How well do first-principles methods describe Bi2Ge3Te6 (R3m)?

Density
- calculated, r2SCAN+rVV10: 6.93 g/cm³
- calculated, vdW-DF-cx: 7.12 g/cm³
- calculated, optB86b-vdW: 6.93 g/cm³
- calculated, r2SCAN+D4: 6.82 g/cm³
- calculated, rev-vdW-DF2: 6.893 g/cm³
- lab: 7.15 g/cm³ (directly measured density)

Volume
- calculated, rVV10: 32.41 Å³/atom
- calculated, optPBE-vdW: 32.45 Å³/atom
- calculated, optB86b-vdW: 30.53 Å³/atom
- calculated, rev-vdW-DF2: 30.69 Å³/atom
- calculated, r2SCAN+rVV10: 30.53 Å³/atom
- calculated, LDA: 29.1 Å³/atom
- calculated, r2SCAN+D4: 31 Å³/atom
- calculated, vdW-DF-cx: 29.71 Å³/atom
- lab: 28.37 Å³/atom (diffraction)

Lattice constant a
- calculated, r2SCAN+rVV10: 4.241 Å
- calculated, rev-vdW-DF2: 4.278 Å
- lab: 4.273 Å (powder X-ray diffraction)
- lab: 4.21 Å (diffraction)

Lattice constant c
- calculated, r2SCAN+rVV10: 64.69 Å
- calculated, rev-vdW-DF2: 63.89 Å
- lab: 61 Å (diffraction)
- lab: 62.634 Å (powder X-ray diffraction)